Simulation summary

## TiTaC2 [Pmm2], neutral C vacancy (next to 2 Ta and 4 Ti), 32-atom cell
GGA-PBE results
mean outward NN displacement Δr around the defect: 0.128 Å
maximum host-atom displacement: 0.168 Å

## TaRu3 [Pm-3m], (111) surface, 8.9 Å film
GGA-PBE results
remark: doubtful: it includes the strain energy of another functional's geometry
specific surface energy: 2.28 J/m2

## ilmenite TiNiO₃
PBEsol+U results
maximum spin magnetic moment on a single atom: 1.700 μB
lab value: ordered moment 2.3 μB (for Ni, neutron diffraction)

## In₃YN₄ [No. 221], Si atom occupying a N lattice site (next to 4 In and 2 Y), 1 out of 16
r²SCAN results
remark: doubtful: it includes the strain energy of another functional's geometry
substitutional energy: 4.96 eV

## Cd3ZnSeSTe2 [Cm]
GGA-PBE results
electron effective mass m*: 0.06 m_e

## Al₂InBP₄(112̄0) [No. 156], slab thickness = 9.4 Å
LDA results
electron affinity χ: 4.25 eV

## NaNO₂ [No. 44]
MACE-MPA-0+D3(BJ) (machine-learned potential) results
formation enthalpy: -1.09 eV per atom
lab value: formation enthalpy -359 kJ/mol (rhombic, 298 K)

## L12 PdAu3 [Pm-3m], (111) surface, 9.5 Å film
GGA-PBE results
remark: doubtful
N(E) within ~0.2 eV of EF: 0.393 states/eV per atom

## TiHf₃S₈ [No. 164], isolated sheet, number of layers: 2
HSE06 results
electron affinity χ: 5.28 eV

## PtBaSi₃(100) [No. 107], slab thickness = 4.4 Å
GGA-PBEsol results
N(E) within ~0.2 eV of EF: 0.552 states/eV per atom

## AlGaInAs₃ [No. 156]
GGA-PBEsol results
volume per atom: 24.6 A^3/atom

## 3R-MoTe₂ [No. 160], isolated sheet, number of layers: 4
PBE0@PBE results
remark: doubtful
electron affinity χ: 3.41 eV
lab value: MoTe2 (P63/mmc): electron affinity 4.14 eV (film, 5.6 nm, UPS valence edge combined with the Tauc gap)

## NiO(101) [No. 131], slab thickness = 7.3 Å
PBEsol+U results
ionisation energy: 6.13 eV
lab value: NiO (phase not stated): ionisation energy 5.4 eV (approximate, p-type)

## W₃TaS₆Te₂ [No. 156]
r2SCAN+D3(BJ) results
cell parameter a: 3.271 Å
lattice constant c: 25.74 Å

## NiS [No. 131]
SCAN results
remark: doubtful: it includes the strain energy of another functional's geometry
formation enthalpy: -0.46 eV per atom
lab value: NiS (millerite, R3m): formation enthalpy -0.44 eV/atom (298 K)

## Ni₂CoSi₆(100) [No. 71], slab thickness = 7.6 Å
GGA-PBE results
mean nearest-neighbour distance: 2.328 Å
film thickness measured between the outermost atomic centers: 5.848 Å
closest atom–atom distance: 2.278 Å